Simulation summary

We ran DFT (r2SCAN) on trigonal BaCaGa4P4(11-20) in P-3m1 (3.9 Å film) and found that its ionization potential (IP) is 3.43 eV. We ran DFT (PBEsol) on monoclinic CaV2O6(110) in C2/m (10.3 Å film) and found that its ionization potential (IP) is 7.39 eV. When the (110) surface of GaP (F-43m) is measured, the ionisation energy is 5.95 eV ((110) face). We ran DFT (PBEsol) on zinc-blende GaP(110) in F-43m (15.4 Å film) and found that its ionization potential (IP) is 5.29 eV. When orthorhombic Cs2O(001) in Pnnm (6.3 Å film) is calculated with PBEsol+D3, the ionization potential (IP) is 1.00 eV.